Calculated properties

GGA-PBEsol run on trigonal SbAl3P4 (space group P3m1) finished: theoretical energy gap = 0.00 eV
WC run on orthorhombic MgSiAsP (space group I2_12_12_1) finished: directionally averaged hole effective mass (harmonic mean) = 0.282 mₑ
rVV10 run on monoclinic PtTlF6 (space group C2/m) (remark: doubtful: it relaxed to a cell whose proportions differ from the given one's by over 8%) finished: density of states within about 0.2 eV of the Fermi energy = 0.268 states/eV per atom, shear modulus (VRH average) = 17.08 GPa, Young's modulus (Voigt–Reuss–Hill average) = 45.10 GPa, isotropic Poisson ratio (VRH) = 0.321
GGA-PBEsol run on RbCuO2 (space group Cmcm) finished: V/N = 19.2 Å³/atom [measured: volume 19.50 Å³/atom (diffraction)]
PET-OMat-S (machine-learned potential) run on monoclinic MgZn3Se4 (space group Pm) finished: formation energy from the elements = -0.84 eV per atom
GGA-PBEsol run on monoclinic W2AlGaS8 (space group Cm), +4.5% shear strain between [010] and [100] (remark: without LO-TO splitting) finished: highest phonon wavenumber at q = 0 (without LO–TO splitting) = 438 cm^-1
vdW-DF2 run on tetragonal ScAuAg2 (space group P4mm) finished: density of states within about 0.2 eV of the Fermi energy = 0.526 states/eV per atom, mean magnitude of the group velocity on the Fermi surface = 4.616 10⁵ m/s
r²SCAN run on cubic RbPN2 (space group Fd-3m) (remark: doubtful) finished: directionally averaged hole effective mass (harmonic mean) = 0.704 mₑ
r²SCAN run on tetragonal AlBP2 (space group P-4m2), +1% biaxial strain in the (001) plane finished: minimum optical phonon frequency ω_min at the Γ point (imaginary modes negative) = 204.2 cm^-1, average lattice thermal conductivity at 300 K = 84.38 W/(m K), lattice thermal conductivity perpendicular to the c axis at 300 K = 90.00 W/(m K), c-axis lattice thermal conductivity at 300 K = 73.15 W/(m K), mean κ_lat of the monoisotopic crystal at T = 300 K = 85.76 W/(m K)
AM05 run on YAuInAl4 (space group P4/mmm) finished: density of states within about 0.2 eV of the Fermi energy = 0.340 states/eV per atom
rev-vdW-DF2 run on orthorhombic Ba4S3Te (space group Pmmm) finished: formation energy from the elements = -2.15 eV per atom
r²SCAN run on tetragonal LaHg3Al (space group I4mm), +0.5% biaxial strain in the (001) plane (remark: without LO-TO splitting) finished: highest phonon wavenumber at q = 0 (without LO–TO splitting) = 294 cm^-1
PET-MAD-S 1.6 (machine-learned potential) run on hexagonal MgRhGa (space group P-62m) finished: second-order elastic constant C44 = 52.43 GPa, isotropic Poisson ratio (VRH) = 0.373, polycrystalline longitudinal sound velocity = 4.693 km s⁻¹, isotropic aggregate VS = 2.111 km s⁻¹, Debye temperature (elastic) = 280.7 K
PET-OMat-S (machine-learned potential) run on monoclinic Rb2H2Te (space group C2/c) finished: minimum optical phonon frequency ω_min at the Γ point (imaginary modes negative) = 42.57 cm^-1
GGA-PBEsol run on rhombohedral TaNbMoP3 (space group R3) finished: density of states within about 0.2 eV of the Fermi energy = 0.413 states/eV per atom, shear modulus (VRH average) = 134.3 GPa, Young's modulus (Voigt–Reuss–Hill average) = 333.6 GPa, second-order elastic constant C11 = 318.2 GPa, second-order elastic constant C12 = 115.3 GPa, second-order elastic constant C13 = 170.3 GPa
PET-MAD-S 1.6 (machine-learned potential) run on rhombohedral KSbTe2 (space group R3m) finished: V/N = 36.2 Å³/atom